Relaxed structures from a DFT study of Br on O's site in LiNbO3 (R3c)

They can include metastable forms and reference structures, such as a clean host or a free molecule. Learned potentials proposed many of the starting structures, and made any amorphous part.

A periodic cell (BrLi16Nb16O47, charge +3), relaxed in r2SCAN with forces of up to 0.42 eV/Å left:
80
Lattice="-5.1376 -8.8986 0 -10.2753 0 0 -5.1376 -2.9662 -9.2559" pbc="T T T"
Nb -15.436 -6.069 -8.649
Nb -10.272 -5.925 -8.605
Nb -18.033 -10.374 -8.517
Nb -12.807 -10.388 -8.5
O -14.502 -4.513 -7.781
O -14.369 -7.311 -7.71
O -9.217 -7.284 -7.718
O -11.901 -6.212 -7.657
O -9.616 -4.388 -7.736
O -11.876 -2.874 -7.703
O -6.61 -2.899 -7.706
O -14.474 -10.583 -7.624
O -17.256 -8.876 -7.602
O -6.756 -6.122 -7.645
O -9.379 -10.552 -7.537
O -12.08 -8.964 -7.484
Li -10.203 -8.817 -7.076
Li -7.739 -4.432 -7.052
Li -12.682 -4.584 -6.972
Li -15.344 -8.924 -6.922
Nb -4.958 -3.373 -6.495
Nb -7.717 -7.516 -6.295
Nb -10.368 -3.014 -6.317
Nb -12.843 -7.406 -6.204
O -6.094 -4.465 -5.459
O -8.783 -8.789 -5.363
O -13.941 -8.696 -5.369
O -11.337 -4.367 -5.403
O -8.666 -3.33 -5.447
O -15.972 -10.376 -5.298
O -16.364 -7.577 -5.297
O -8.47 -5.958 -5.336
O -13.51 -5.869 -5.343
O -13.774 -3.138 -5.326
O -11.185 -7.667 -5.24
Br -6.434 -1.751 -4.9
Li -8.732 -1.588 -4.846
Li -10.398 -5.908 -4.687
Li -15.364 -5.917 -4.566
Li -2.612 -1.508 -4.59
Nb -7.801 -4.658 -4.08
Nb -15.479 -8.764 -3.881
Nb -12.805 -4.423 -3.889
Nb -10.16 -8.674 -3.737
O -6.805 -2.76 -3.424
O -9.224 -1.266 -3.07
O -6.836 -9.032 -3
O -14.704 -7.305 -2.999
O -9.385 -7.186 -2.953
O -11.755 -5.77 -3.036
O -6.677 -5.756 -3.04
O -4.205 -4.628 -3.014
O -9.291 -4.519 -2.981
O -12.142 -2.867 -3.05
O -4.13 -1.298 -3.036
O -11.792 -8.888 -2.801
Li -10.231 -2.882 -2.372
Li -12.82 -7.285 -2.294
Li -5.037 -2.935 -2.306
Li -7.596 -7.367 -2.171
Nb -5.122 -5.883 -1.588
Nb -2.555 -1.466 -1.583
Nb -7.743 -1.363 -1.606
Nb -10.221 -5.921 -1.545
O -5.85 -4.358 -0.756
O -3.565 -2.852 -0.764
O -8.667 -2.832 -0.843
O -6.061 -1.698 -0.758
O -13.575 -8.809 -0.666
O -8.369 -8.835 -0.691
O -11.236 -7.223 -0.661
O -6.138 -7.248 -0.727
O -13.735 -6.11 -0.66
O -11.001 -4.356 -0.746
O -11.151 -1.653 -0.713
O -8.58 -6.067 -0.608
Li -5.222 -8.877 -0.155
Li -10.272 -8.904 -0.034
Li -7.692 -4.37 -0.04
Li -2.622 -4.425 -0.045

A periodic cell (BrLi16Nb16O47, charge +4, atomic moments summing to 0.8 μB), relaxed in r2SCAN with forces of up to 0.33 eV/Å left:
80
Lattice="-5.1376 -8.8986 0 -10.2753 0 0 -5.1376 -2.9662 -9.2559" pbc="T T T"
Li -10.262 -2.974 -8.868
Nb -15.472 -6.043 -8.686
Nb -17.928 -10.384 -8.576
Nb -12.884 -10.331 -8.529
Nb -10.265 -5.909 -8.527
Li -10.268 -8.916 -7.947
O -17.252 -8.799 -7.817
O -9.352 -10.598 -7.691
O -14.506 -7.331 -7.687
O -11.974 -6.132 -7.733
O -14.577 -4.511 -7.66
O -14.528 -10.592 -7.627
O -12.195 -8.829 -7.631
O -9.293 -7.275 -7.645
O -6.8 -6.008 -7.635
O -9.629 -4.377 -7.62
O -11.83 -2.828 -7.64
O -6.678 -2.76 -7.623
Li -12.674 -4.502 -6.951
Li -15.461 -8.965 -6.922
Li -7.746 -4.325 -6.932
Nb -4.972 -3.232 -6.51
Nb -13.048 -7.378 -6.278
Nb -7.617 -7.294 -6.326
Nb -10.307 -2.948 -6.147
O -8.353 -8.989 -5.503
O -13.875 -8.797 -5.364
O -16.284 -7.581 -5.374
O -13.59 -5.821 -5.364
O -6.15 -4.241 -5.375
O -16.13 -10.315 -5.296
Br -10.2 -8.878 -5.315
O -8.397 -5.92 -5.329
O -11.314 -4.328 -5.322
O -13.811 -3.074 -5.307
O -8.613 -3.129 -5.309
O -11.402 -7.395 -5.22
Li -10.272 -5.922 -4.599
Li -5.162 -5.899 -4.597
Li -2.576 -1.549 -4.479
Li -7.873 -1.44 -4.475
Nb -7.658 -4.402 -3.95
Nb -15.476 -8.86 -3.916
Nb -12.87 -4.446 -3.914
O -6.714 -5.796 -3.069
O -12.034 -9.085 -2.998
O -6.812 -9.073 -2.973
O -14.756 -7.34 -3.045
O -11.891 -5.764 -2.985
O -9.381 -4.628 -3.034
O -4.272 -4.623 -3.042
O -12.167 -2.892 -2.998
O -7.033 -2.887 -3.024
O -9.292 -1.341 -3.022
O -9.527 -7.292 -2.947
O -4.122 -1.452 -2.944
Li -10.272 -2.956 -2.539
Li -12.909 -7.364 -2.404
Li -7.638 -7.384 -2.355
Nb -10.288 -8.916 -2.327
Li -5.158 -3.035 -2.321
Nb -5.164 -5.91 -1.664
Nb -10.212 -5.834 -1.671
Nb -2.504 -1.568 -1.566
Nb -7.842 -1.493 -1.6
O -11.158 -7.459 -0.871
O -8.609 -8.873 -0.828
O -5.966 -1.456 -0.849
O -13.551 -8.869 -0.683
O -6.209 -7.23 -0.715
O -13.798 -6.166 -0.713
O -11.062 -4.354 -0.734
O -5.785 -4.358 -0.723
O -8.717 -2.919 -0.723
O -8.658 -6.053 -0.632
O -3.518 -2.853 -0.646
O -11.122 -1.574 -0.646
Li -5.16 -8.773 -0.17
Li -2.655 -4.533 -0.082
Li -7.643 -4.427 -0.002

A periodic cell (BrLi16Nb16O47, charge +6, atomic moments summing to 0.8 μB), relaxed in r2SCAN with forces of up to 0.20 eV/Å left:
80
Lattice="-5.1376 -8.8986 0 -10.2753 0 0 -5.1376 -2.9662 -9.2559" pbc="T T T"
Nb -15.46 -6.027 -8.752
Li -10.278 -2.944 -8.822
Nb -17.921 -10.371 -8.552
Nb -12.873 -10.395 -8.53
Nb -10.27 -5.872 -8.55
Li -10.242 -8.861 -8.412
O -17.339 -8.804 -7.689
O -9.274 -7.265 -7.668
O -11.946 -6.187 -7.705
O -14.502 -10.59 -7.597
O -9.376 -10.528 -7.563
O -12.108 -8.893 -7.566
O -14.527 -7.352 -7.646
O -6.78 -5.94 -7.622
O -14.531 -4.564 -7.647
O -9.641 -4.369 -7.6
O -11.838 -2.804 -7.598
O -6.644 -2.79 -7.628
Li -15.503 -8.996 -6.908
Li -12.625 -4.514 -6.937
Li -7.764 -4.282 -6.905
Nb -4.953 -3.304 -6.494
Nb -13.099 -7.402 -6.354
Nb -7.589 -7.16 -6.371
Nb -10.296 -2.945 -6.123
Br -10.301 -8.984 -5.906
O -16.141 -10.3 -5.289
O -13.84 -8.778 -5.33
O -8.736 -8.738 -5.338
O -16.348 -7.598 -5.344
O -11.14 -7.604 -5.342
O -13.492 -5.882 -5.338
O -8.405 -5.847 -5.336
O -11.281 -4.339 -5.297
O -6.13 -4.263 -5.349
O -13.793 -3.097 -5.302
O -8.601 -3.101 -5.278
Li -10.223 -5.984 -4.551
Li -5.139 -5.916 -4.603
Li -2.68 -1.471 -4.533
Li -12.981 -10.317 -4.445
Nb -15.492 -8.875 -3.914
Nb -12.824 -4.453 -3.905
Nb -7.656 -4.374 -3.934
O -14.745 -7.346 -3.067
O -6.727 -5.804 -3.073
O -4.252 -4.636 -3.064
O -12.014 -9.084 -2.985
O -6.832 -9.062 -2.973
O -11.866 -5.779 -2.972
O -9.37 -4.627 -2.986
O -12.163 -2.883 -2.986
O -7.027 -2.88 -2.992
O -4.143 -1.391 -2.968
O -9.29 -1.331 -2.99
O -9.572 -7.306 -2.931
Li -10.265 -2.951 -2.597
Li -12.911 -7.354 -2.385
Li -7.65 -7.38 -2.364
Li -5.133 -3.033 -2.367
Nb -10.307 -8.91 -2.23
Nb -5.169 -5.917 -1.741
Nb -10.194 -5.837 -1.635
Nb -2.506 -1.56 -1.584
Nb -7.847 -1.478 -1.577
O -8.586 -8.864 -0.785
O -11.181 -7.432 -0.795
O -5.978 -1.462 -0.798
O -6.204 -7.206 -0.704
O -13.843 -6.203 -0.666
O -11.094 -4.394 -0.667
O -5.74 -4.399 -0.702
O -8.71 -2.942 -0.703
O -3.535 -2.833 -0.667
O -13.567 -8.891 -0.614
O -8.647 -6.056 -0.591
O -11.118 -1.593 -0.643
Li -5.188 -8.763 -0.198
Li -2.716 -4.539 -0.116
Li -7.593 -4.447 -0.078

A periodic cell (BrLi16Nb16O47, charge +2, atomic moments summing to 0.8 μB), relaxed in r2SCAN with forces of up to 0.37 eV/Å left:
80
Lattice="-5.1376 -8.8986 0 -10.2753 0 0 -5.1376 -2.9662 -9.2559" pbc="T T T"
Li -10.284 -2.985 -9.254
Li -12.816 -7.371 -9.241
Nb -15.435 -6.087 -8.638
Nb -10.265 -5.92 -8.587
Nb -12.815 -10.461 -8.541
Nb -17.99 -10.384 -8.547
O -14.502 -4.532 -7.797
O -6.643 -2.962 -7.776
O -14.391 -7.338 -7.688
O -9.222 -7.281 -7.713
O -11.92 -6.227 -7.67
O -6.764 -6.108 -7.652
O -9.621 -4.4 -7.691
O -11.848 -2.869 -7.698
O -14.479 -10.587 -7.636
O -9.378 -10.611 -7.637
O -17.296 -8.866 -7.63
O -12.07 -8.961 -7.527
Li -10.154 -8.865 -7.157
Li -12.653 -4.568 -6.984
Li -7.747 -4.465 -6.952
Li -15.383 -8.922 -6.9
Nb -4.933 -3.369 -6.5
Nb -10.341 -2.961 -6.267
Nb -12.844 -7.405 -6.181
Nb -7.734 -7.435 -6.247
O -8.777 -8.758 -5.357
O -13.547 -5.862 -5.356
O -6.093 -4.396 -5.423
O -11.33 -4.341 -5.387
O -8.67 -3.266 -5.396
O -13.753 -3.131 -5.354
Br -11.436 -10.398 -5.35
O -16.072 -10.335 -5.319
O -13.898 -8.743 -5.33
O -16.337 -7.581 -5.335
O -8.396 -5.883 -5.347
O -11.194 -7.534 -5.228
Li -10.295 -5.838 -4.655
Li -7.767 -10.378 -4.629
Li -5.127 -5.935 -4.572
Li -8.406 -1.633 -4.531
Nb -7.735 -4.498 -3.953
Nb -15.488 -8.798 -3.898
Nb -12.816 -4.447 -3.896
Nb -10.197 -8.702 -3.766
O -7.041 -2.823 -3.175
O -4.162 -1.312 -3.054
O -6.862 -9.035 -3.017
O -14.727 -7.311 -3.026
O -9.421 -7.214 -2.959
O -11.81 -5.786 -3.017
O -6.698 -5.784 -3.043
O -9.356 -4.574 -3.008
O -4.236 -4.617 -3.039
O -12.166 -2.882 -3.048
O -9.334 -1.277 -2.997
O -11.848 -8.948 -2.892
Li -5.137 -2.933 -2.372
Li -12.848 -7.362 -2.289
Li -10.273 -2.91 -2.349
Li -7.609 -7.373 -2.221
Nb -10.219 -5.933 -1.557
Nb -5.124 -5.889 -1.602
Nb -7.719 -1.455 -1.616
Nb -2.565 -1.487 -1.606
O -8.691 -2.868 -0.804
O -3.576 -2.851 -0.756
O -13.529 -8.823 -0.722
O -8.399 -8.836 -0.717
O -11.235 -7.26 -0.693
O -6.146 -7.261 -0.742
O -13.742 -6.11 -0.687
O -11.008 -4.374 -0.743
O -5.846 -4.377 -0.742
O -11.175 -1.672 -0.728
O -6.052 -1.681 -0.723
O -8.587 -6.071 -0.614
Li -15.437 -8.881 -0.187
Li -2.625 -4.448 -0.003

A periodic cell (BrLi16Nb16O47, charge +5), relaxed in r2SCAN with forces of up to 0.21 eV/Å left:
80
Lattice="-5.1376 -8.8986 0 -10.2753 0 0 -5.1376 -2.9662 -9.2559" pbc="T T T"
Li -10.269 -2.948 -8.845
Nb -15.473 -6.028 -8.721
Nb -17.943 -10.395 -8.561
Nb -10.268 -5.879 -8.556
Nb -12.874 -10.356 -8.526
Li -10.242 -8.9 -8.003
O -9.367 -10.59 -7.657
O -17.316 -8.815 -7.738
O -9.276 -7.253 -7.688
O -11.957 -6.15 -7.733
O -14.519 -10.579 -7.621
O -12.152 -8.861 -7.627
O -14.508 -7.337 -7.645
O -6.788 -5.989 -7.617
O -14.556 -4.543 -7.647
O -9.628 -4.367 -7.624
O -11.835 -2.824 -7.628
O -6.668 -2.789 -7.637
Li -15.51 -8.975 -6.929
Li -12.648 -4.515 -6.945
Li -7.753 -4.311 -6.918
Nb -4.965 -3.253 -6.516
Nb -13.047 -7.405 -6.362
Nb -7.645 -7.234 -6.371
Nb -10.296 -2.944 -6.155
O -8.689 -8.863 -5.498
O -11.082 -7.486 -5.454
O -16.349 -7.617 -5.372
O -13.484 -5.873 -5.359
O -6.139 -4.246 -5.366
O -16.12 -10.296 -5.311
O -13.795 -8.768 -5.324
O -8.399 -5.879 -5.339
O -11.293 -4.322 -5.315
O -13.81 -3.079 -5.306
O -8.611 -3.124 -5.304
Br -10.349 -8.988 -5.065
Li -10.239 -5.889 -4.579
Li -5.14 -5.918 -4.607
Li -2.597 -1.502 -4.553
Li -7.932 -1.477 -4.46
Nb -15.491 -8.85 -3.923
Nb -12.851 -4.456 -3.917
Nb -7.637 -4.392 -3.949
O -14.761 -7.331 -3.065
O -6.717 -5.794 -3.068
O -4.257 -4.638 -3.061
O -12.043 -9.066 -2.98
O -6.828 -9.064 -2.987
O -11.867 -5.772 -2.99
O -9.371 -4.628 -3.018
O -12.161 -2.882 -3.006
O -7.033 -2.865 -3.031
O -9.303 -1.334 -3.009
O -9.527 -7.29 -2.93
O -4.133 -1.438 -2.946
Li -10.268 -2.955 -2.597
Li -7.632 -7.377 -2.352
Li -12.921 -7.346 -2.383
Li -5.153 -3.044 -2.348
Nb -10.295 -8.901 -2.249
Nb -5.162 -5.91 -1.672
Nb -10.198 -5.828 -1.651
Nb -2.505 -1.57 -1.583
Nb -7.847 -1.488 -1.593
O -8.604 -8.877 -0.82
O -11.156 -7.445 -0.841
O -5.978 -1.46 -0.826
O -13.563 -8.877 -0.663
O -6.21 -7.229 -0.724
O -13.804 -6.182 -0.704
O -11.081 -4.376 -0.688
O -5.77 -4.354 -0.742
O -8.717 -2.933 -0.711
O -3.518 -2.848 -0.667
O -8.649 -6.049 -0.617
O -11.118 -1.59 -0.638
Li -5.176 -8.766 -0.184
Li -2.687 -4.541 -0.088
Li -7.608 -4.439 -0.062

A periodic cell (BrLi38Nb38O113, charge +1), relaxed in r2SCAN with forces of up to 0.15 eV/Å left:
190
Lattice="7.7065 10.3818 4.6279 12.8441 -1.4831 -4.6279 -5.1376 11.8649 -4.6279" pbc="T T T"
O 8.574 8.803 -7.823
O 6.195 10.411 -7.79
O 8.621 11.593 -7.7
Li 7.791 13.336 -7.162
Li 10.453 8.826 -6.968
Li 5.112 8.884 -6.96
Nb 7.886 9.967 -6.5
Nb 2.545 10.362 -6.273
Nb 10.28 5.916 -6.234
Nb 10.263 14.836 -6.229
O 12.169 3.028 -5.357
O 6.834 5.745 -5.373
O 11.954 5.757 -5.352
O 4.462 7.45 -5.361
O 9.588 7.473 -5.389
O 6.753 8.911 -5.426
O 1.564 9.015 -5.362
O 11.85 9.015 -5.369
O 4.21 10.114 -5.377
O -0.892 10.212 -5.353
O 9.396 10.188 -5.404
Br 6.681 11.887 -5.432
O 11.943 14.638 -5.368
O 9.591 16.391 -5.361
O 11.858 17.917 -5.365
O 9.297 4.561 -5.348
O 1.921 11.919 -5.345
O 12.146 11.924 -5.348
O 4.121 13.511 -5.339
O 9.246 13.507 -5.325
O 6.806 14.749 -5.257
Li 10.283 2.944 -4.606
Li 2.586 7.431 -4.604
Li 7.728 7.36 -4.583
Li 12.857 7.421 -4.621
Li 0.003 11.857 -4.624
Li 10.225 11.87 -4.639
Li 12.787 16.287 -4.638
Li 7.721 16.406 -4.605
Li 4.621 11.74 -4.5
Nb 15.371 17.612 -4.064
Nb 10.312 -0.028 -3.937
Nb 7.715 4.439 -3.909
Nb 12.843 4.464 -3.918
Nb 0.025 8.915 -3.907
Nb 5.141 8.87 -3.93
Nb 10.28 8.891 -3.92
Nb -2.545 13.324 -3.935
Nb 12.841 13.342 -3.916
Nb 2.509 13.387 -3.937
Nb 10.278 17.797 -3.92
Nb 7.78 13.526 -3.774
O 10.961 1.559 -3.094
O 13.848 3.093 -3.054
O 8.399 5.995 -3.052
O 6.142 7.525 -3.055
O 11.264 7.534 -3.053
O 8.595 8.727 -3.067
O 13.731 8.727 -3.054
O 10.942 10.448 -3.057
O -1.551 11.966 -3.058
O 3.279 14.908 -3.054
O 13.541 14.894 -3.066
O 0.996 16.422 -3.064
O 16.406 16.386 -3.077
O 3.468 17.616 -3.057
O 13.771 17.62 -3.067
O 10.968 19.347 -3.066
O 8.647 -0.19 -3.032
O 5.835 1.539 -3.041
O 3.565 3.081 -3.046
O 8.705 3.095 -3.028
O 6.03 4.271 -3.044
O 11.177 4.275 -3.03
O 3.273 5.987 -3.028
O 13.534 6 -3.047
O 1.008 7.543 -3.038
O -1.655 8.692 -3.046
O 3.475 8.71 -3.047
O 5.758 10.437 -3.036
O 16.1 10.444 -3.043
O 0.702 10.462 -3.041
O 3.527 12.045 -3.015
O 8.703 12.044 -3.03
O 13.839 11.988 -3.044
O 0.862 13.207 -3.038
O 11.175 13.187 -3.032
O 16.31 13.177 -3.035
O -1.916 14.872 -3.029
O 8.529 15.035 -2.987
O 11.292 16.448 -3.05
O 6.164 16.461 -3.026
O 8.608 17.672 -3.028
O 6.111 13.276 -2.914
Li 7.736 1.484 -2.305
Li 0.01 5.941 -2.302
Li 5.153 5.934 -2.298
Li 10.277 5.935 -2.299
Li 15.42 5.934 -2.307
Li 2.583 10.397 -2.304
Li 7.702 10.403 -2.343
Li 12.844 10.386 -2.311
Li 15.412 14.805 -2.281
Li -0.036 14.854 -2.295
Li 5.16 14.875 -2.277
Li 10.351 14.868 -2.251
Li 7.697 19.304 -2.308
Nb 2.596 16.239 -1.66
Nb 0.017 2.98 -1.614
Nb 5.121 2.975 -1.621
Nb 10.305 2.977 -1.582
Nb 2.576 7.417 -1.594
Nb 7.714 7.42 -1.606
Nb 12.858 7.431 -1.607
Nb 17.989 7.406 -1.616
Nb 0.004 11.876 -1.592
Nb 5.148 11.888 -1.595
Nb 10.283 11.878 -1.6
Nb 15.425 11.858 -1.599
Nb 12.869 16.302 -1.61
Nb 7.724 16.378 -1.555
Nb 5.145 20.74 -1.615
O 1.894 0.045 -0.759
O 19.567 10.508 -0.759
O 1.838 17.822 -0.781
O 4.152 19.338 -0.802
O 1.698 20.554 -0.763
O 4.152 1.595 -0.739
O 1.678 2.782 -0.717
O 6.804 2.804 -0.724
O 4.446 4.507 -0.731
O 9.597 4.523 -0.738
O 1.579 6.055 -0.729
O 6.715 6.06 -0.739
O 11.851 6.072 -0.738
O 4.254 7.239 -0.726
O 9.388 7.247 -0.732
O 14.528 7.246 -0.736
O 1.895 8.965 -0.731
O 7.029 8.966 -0.743
O 12.163 8.972 -0.744
O 17.309 8.956 -0.749
O 4.149 10.53 -0.718
O 9.291 10.512 -0.743
O 14.427 10.498 -0.73
O 1.675 11.701 -0.724
O 6.82 11.694 -0.729
O 11.963 11.698 -0.73
O 17.098 11.666 -0.731
O 4.453 13.427 -0.715
O 9.6 13.424 -0.727
O 14.743 13.405 -0.726
O 1.584 14.943 -0.742
O 6.739 14.996 -0.709
O 11.86 14.95 -0.733
O 4.244 16.146 -0.734
O 9.401 16.181 -0.683
O 7.012 17.907 -0.719
Li 2.563 4.448 0.022
Li 7.714 4.48 -0.023
Li 5.146 8.907 0
Li 10.283 8.905 0.002
Li 15.429 8.9 -0.008
Li 2.577 13.347 0.031
Li 7.715 13.361 0.016
Li 12.861 13.355 0.007
Li 5.168 17.797 0.014
Nb 5.137 5.93 0.708
Nb 10.288 5.934 0.706
Nb 2.575 10.384 0.71
Nb 7.715 10.386 0.7
Nb 12.844 10.395 0.701
Nb 5.139 14.829 0.719
Nb 10.283 14.846 0.717
O 3.466 5.749 1.591
O 5.827 7.472 1.571
O 10.976 7.485 1.562
O 3.567 9.019 1.58
O 8.713 9.026 1.564
O 13.844 9.019 1.576
O 6.043 10.202 1.579
O 11.179 10.199 1.578
O 8.4 11.928 1.576
O 6.14 13.471 1.576
O 8.606 14.662 1.588
O 5.832 16.373 1.591
Li 7.72 7.422 2.246
Li 5.148 11.864 2.315
Li 10.277 11.851 2.315
Li 7.699 10.376 4.468

A periodic cell (BrLi38Nb38O113, charge -1), relaxed in r2SCAN with forces of up to 0.10 eV/Å left:
190
Lattice="7.7065 10.3818 4.6279 12.8441 -1.4831 -4.6279 -5.1376 11.8649 -4.6279" pbc="T T T"
O 8.957 8.867 -7.92
O 6.174 10.399 -7.825
O 8.614 11.535 -7.779
Li 7.798 13.293 -7.202
Li 5.08 8.84 -6.96
Li 10.532 8.877 -6.901
Nb 7.811 9.8 -6.663
Nb 2.544 10.369 -6.271
Nb 10.251 5.9 -6.241
Nb 10.258 14.827 -6.242
Br 6.761 11.807 -5.462
O 12.163 3.032 -5.374
O 9.283 4.525 -5.353
O 6.81 5.716 -5.355
O 11.951 5.737 -5.371
O 6.718 8.813 -5.397
O 1.558 9.009 -5.383
O 11.901 9.012 -5.37
O 9.4 10.04 -5.434
O 4.207 10.115 -5.383
O -0.884 10.214 -5.359
O 1.92 11.916 -5.36
O 12.132 11.911 -5.363
O 11.935 14.646 -5.367
O 9.572 16.381 -5.381
O 11.853 17.921 -5.369
O 4.379 7.438 -5.317
O 9.582 7.405 -5.329
O 4.135 13.501 -5.347
O 9.253 13.496 -5.334
O 6.805 14.726 -5.274
Li 10.172 11.805 -4.709
Li 10.28 2.932 -4.612
Li 7.711 7.329 -4.567
Li 2.565 7.437 -4.589
Li 12.828 7.415 -4.625
Li 0.023 11.861 -4.622
Li 12.83 16.317 -4.591
Li 7.7 16.398 -4.621
Li 4.679 11.752 -4.519
Nb 10.3 -0.032 -3.974
Nb 5.166 8.84 -3.955
Nb 10.222 8.941 -3.965
Nb 7.708 4.425 -3.916
Nb 12.84 4.471 -3.944
Nb 0.02 8.915 -3.915
Nb -2.547 13.302 -3.95
Nb 12.826 13.331 -3.919
Nb 2.542 13.418 -3.919
Nb 10.241 17.792 -3.938
Nb 15.433 17.843 -3.937
Nb 7.761 13.508 -3.793
O 8.646 -0.2 -3.051
O 10.958 1.56 -3.103
O 13.838 3.089 -3.072
O 13.537 5.998 -3.07
O 1.017 7.542 -3.053
O 11.284 7.551 -3.083
O 13.749 8.741 -3.054
O 16.115 10.443 -3.055
O 0.717 10.455 -3.051
O 10.932 10.463 -3.069
O -1.502 11.99 -3.067
O 13.83 11.962 -3.058
O 11.22 16.435 -3.059
O 3.454 17.618 -3.057
O 10.945 19.339 -3.086
O 5.841 1.536 -3.046
O 3.565 3.068 -3.045
O 8.694 3.075 -3.03
O 6.02 4.266 -3.047
O 11.175 4.275 -3.042
O 3.268 5.968 -3.005
O 8.385 5.975 -3.043
O 6.126 7.498 -3.019
O -1.623 8.685 -3.015
O 3.481 8.696 -3.04
O 8.578 8.709 -3.036
O 5.755 10.421 -3.039
O 3.544 12.03 -3.034
O 8.685 12.033 -3.037
O 0.889 13.21 -3.035
O 11.154 13.184 -3.036
O 16.291 13.175 -3.049
O 13.512 14.839 -3.023
O -1.93 14.867 -3.038
O 3.263 14.918 -3.042
O 8.503 15.012 -2.99
O 0.984 16.429 -3.039
O 16.39 16.446 -3.028
O 6.138 16.451 -3.041
O 13.652 17.558 -3.032
O 8.567 17.667 -3.044
O 6.088 13.263 -2.941
Li 7.686 10.394 -2.358
Li 7.735 1.473 -2.308
Li 0.011 5.944 -2.328
Li 5.147 5.919 -2.287
Li 15.402 5.944 -2.309
Li 10.281 5.953 -2.333
Li 2.603 10.383 -2.314
Li 12.827 10.38 -2.325
Li -0.032 14.843 -2.292
Li 15.398 14.833 -2.307
Li 5.128 14.876 -2.279
Li 7.696 19.307 -2.32
Li 10.343 14.862 -2.248
Nb 0.035 3.015 -1.656
Nb 12.885 16.374 -1.658
Nb 5.13 2.966 -1.624
Nb 10.31 2.963 -1.609
Nb 2.582 7.43 -1.607
Nb 7.705 7.412 -1.598
Nb 12.805 7.431 -1.648
Nb 17.984 7.403 -1.62
Nb 0.03 11.875 -1.594
Nb 5.141 11.872 -1.61
Nb 10.276 11.879 -1.615
Nb 15.412 11.858 -1.617
Nb 2.542 16.339 -1.588
Nb 7.705 16.377 -1.563
Nb 5.149 20.727 -1.626
O 1.925 0.085 -0.838
O 11.834 6.066 -0.751
O 14.495 7.228 -0.767
O 12.157 8.978 -0.761
O 17.282 8.959 -0.784
O 9.283 10.499 -0.755
O 19.552 10.536 -0.791
O 4.158 19.34 -0.829
O 4.169 1.589 -0.748
O 1.674 2.792 -0.727
O 6.813 2.802 -0.729
O 4.452 4.498 -0.725
O 9.599 4.51 -0.745
O 6.716 6.04 -0.721
O 1.583 6.059 -0.74
O 4.253 7.239 -0.716
O 9.383 7.243 -0.732
O 1.889 8.969 -0.732
O 7.011 8.95 -0.735
O 4.152 10.512 -0.728
O 14.426 10.489 -0.746
O 1.712 11.71 -0.734
O 6.816 11.689 -0.74
O 11.957 11.704 -0.741
O 17.084 11.678 -0.744
O 4.443 13.411 -0.729
O 9.572 13.406 -0.735
O 14.723 13.387 -0.725
O 1.563 14.952 -0.731
O 6.716 14.986 -0.734
O 11.797 14.959 -0.748
O 4.233 16.144 -0.729
O 9.358 16.192 -0.67
O 1.855 17.856 -0.712
O 6.984 17.9 -0.72
O 1.701 20.598 -0.74
Li 2.559 4.447 0.012
Li 7.72 4.466 0.006
Li 5.14 8.904 0.006
Li 10.286 8.905 -0.006
Li 15.404 8.876 -0.028
Li 2.57 13.361 0.011
Li 7.706 13.367 0.008
Li 12.836 13.379 -0.024
Li 5.113 17.803 0.021
Nb 5.136 5.93 0.708
Nb 10.268 5.924 0.696
Nb 2.577 10.387 0.705
Nb 7.718 10.381 0.686
Nb 12.849 10.395 0.685
Nb 5.122 14.83 0.695
Nb 10.335 14.844 0.678
O 10.973 7.481 1.548
O 11.182 10.193 1.541
O 6.133 13.473 1.55
O 3.461 5.755 1.584
O 5.835 7.466 1.587
O 3.576 9.014 1.57
O 8.705 9.019 1.56
O 13.839 9.017 1.56
O 6.045 10.198 1.574
O 8.399 11.915 1.568
O 8.607 14.648 1.558
O 5.818 16.366 1.569
Li 7.731 7.415 2.32
Li 10.28 11.834 2.301
Li 5.159 11.871 2.3
Li 7.744 10.471 4.355
